Compound & Space group & Case & Theory & Remark & Result & experiment \\
\hline
PtS$_6$TiZr & - & 2D slab & GLLB-SC & - & hole effective mass (harmonic mean over directions) 0.442 m₀ & - \\
hexagonal lithium peroxide & P6$_3$/mmc, no. 194 & - & DFT (PBE) & - & lattice parameter a 3.159 Å; lattice constant c 7.679 Å; ρ 2.296 g/cc; nearest-neighbor distance averaged over all atoms 1.808 Å; d$_{min}$(O–first shell) 1.549 Å; largest O–ligand distance in the first coordination shell 1.549 Å & a = 3.164, c = 7.724 Å (diffraction), density = 2.36 g/cm³ (given as specific gravity) \\
AgInOS & P3m1 & at 2 GPa & PET-OMat-S (machine-learned potential) & - & V/N 19.7 Å^3/atom & - \\
wurtzite boron phosphide & P6$_3$mc, no. 186 & under 10 GPa & GFN1-xTB (tight binding) & - & V/N 11.3 Å^3/atom & BP (F-43m) at ambient pressure: volume = 11.77 Å³/atom (diffraction) \\
BiS$_3$Sb & - & 2D slab & HSE06 hybrid DFT & - & EA 4.94 eV & - \\
AlCuF$_{12}$Pt$_2$ & P-1, no. 2 & - & WC & - & theoretical min. direct gap 0.738 eV & - \\
CoNi$_2$Si$_6$ & Immm, no. 71 & ε$_{biax}$ = +1.5% in the (001) plane, all other strains zero & DFT (PBEsol) & - & nearest-neighbor distance averaged over all atoms 2.321 Å; d$_{min}$(Ni–first shell) 2.336 Å; largest Ni–ligand distance in the first coordination shell 2.349 Å & - \\
C$_2$Cd$_3$Te$_2$Zn$_3$ & Cmm2, no. 35 & biaxially strained by +2.4% in the (001) plane & DFT (PBE) & - & largest Te–ligand distance in the first coordination shell 2.925 Å; out-of-plane strain normal to (001) -2.210 % & - \\
Ge$_7$Ir$_3$ & Im-3m, no. 229 & - & r2SCAN meta-GGA & - & lattice parameter a 8.708 Å; ρ 10.91 g/cc; nearest-neighbor distance averaged over all atoms 2.538 Å; d$_{min}$(Ge–first shell) 2.494 Å; largest Ge–ligand distance in the first coordination shell 2.587 Å & a = 8.752 Å (Ir3Sn7 type) \\
GeS$_2$Se$_2$Si & C2, no. 5 & C2 configuration, 50% heteroatomic pairs & PBE+D3 & doubtful: it includes the strain energy of another functional's geometry & E − E(C2 order, 67% unlike pairs) 2.503 meV/atom & - \\
Sb2Ni4O9 & P21 & - & PBE+U & - & magnetic moment per atom 0.02 μ_B/atom & - \\
Cu$_4$MgSn & F-43m, no. 216 & uniaxially strained by -2% along [110] & PET-OMat-S (machine-learned potential) & - & V/N 14.6 Å^3/atom & - \\
ordered HgS$_{0.5}$Se$_{0.5}$ & P3m1, no. 156 & uniaxially strained by +1% along [0001] & DFT (PBE) & - & V/N 29.0 Å^3/atom & - \\
argutite (germanium dioxide) & - & biaxially strained by +0.75% in the (001) plane & DFT-LDA & - & theoretical min. direct gap 1.057 eV & unstrained GeO2 (rutile, P42/mnm): band gap = 4.68 eV (10 K, optical absorption) \\
SnS2 & Fd-3m & +1.5% biaxial strain in the (001) plane & HSE06@PBE & - & theoretical electronic band gap 1.94 eV & SnS2 (P-3m1): band gap = 2.1 eV (n-type) \\
tungsten disulfide (WS$_2$) & - & 2D slab & HSE06 hybrid DFT & - & EA 3.49 eV & - \\
HfO$_4$Sn & Cmmm, no. 65 & - & DFT (PBE) & - & formation enthalpy -2.54 eV/atom & - \\
sinoite (disilicon dinitride oxide) & - & biaxially strained by -1% in the (100) plane & PBE+D3(BJ) & - & V/N 11.6 Å^3/atom & unstrained Si2N2O (Cmc21): volume = 11.70 Å³/atom (diffraction) \\
ZrFe6Ge6 & P6/mmm & - & DFT (PBE) & - & V/N 13.8 Å^3/atom & volume = 13.59 Å³/atom (diffraction) \\
Nb3MoS8 & Pmm2 & - & rev-vdW-DF2 & - & lattice parameter a 3.289 Å; unit cell dimension b 12.15 Å; lattice constant c 5.703 Å; ρ 4.599 g/cc; nearest-neighbor distance averaged over all atoms 2.451 Å; d$_{min}$(Nb–first shell) 2.459 Å & - \\
Fe$_2$In$_3$S$_8$Sc & R-3m, no. 166 & ε$_{biax}$ = +1.5% in the (0001) plane, all other strains zero & DFT (PBE) & - & D(E) averaged from about 0.4 eV below to about 0.4 eV above E$_F$ 0.392 states/eV per atom; spin polarization near the Fermi level -98.34 %; largest atomic spin magnetic moment 3.303 μ_B; energy relative to the unstrained structure 4.763 meV/atom; average of the two in-plane principal stresses (tension taken as positive) 2.375 GPa & - \\
cubic perovskite lanthanum aluminate & - & biaxially strained by +4.5% in the (111) plane & DFT (PBEsol) & - & V/N 11.6 Å^3/atom & unstrained LaAlO3 (Pm-3m): volume = 11.08 Å³/atom (diffraction) \\
Hf$_3$S$_3$Se$_5$Sn & P3m1, no. 156 & - & HSE03 & - & theoretical electronic band gap 0.98 eV & - \\
AgInO$_6$Sn$_2$ & I-42m, no. 121 & - & SevenNet-0 (machine-learned potential) & - & formation enthalpy -1.24 eV/atom & - \\